| crystal | functional | volume [Å³ per atom] | experiment |
|---|---|---|---|
| pyrite-type PdSb2 | DFT-PBE | 24 | volume = 22.45 Å³/atom (diffraction) |
| rock-salt CaS | DFT-PBE | 23 | volume = 23.03 Å³/atom (diffraction) |